Calculated properties

- W₃Cr₅ (P4/mmm), lattice parameters set to V₃Cr₅ values: r2SCAN lowest Γ-point phonon frequency excluding acoustic modes (imaginary reported as negative) 83.90 cm^-1
- GaIn₄As₅ (Cm): HSE06 computed minimum direct band gap 0.504 eV [measured: In0.8Ga0.2As (alloy, zinc blende, F-43m): band gap = 0.55 eV (film, 77 K, photoluminescence)]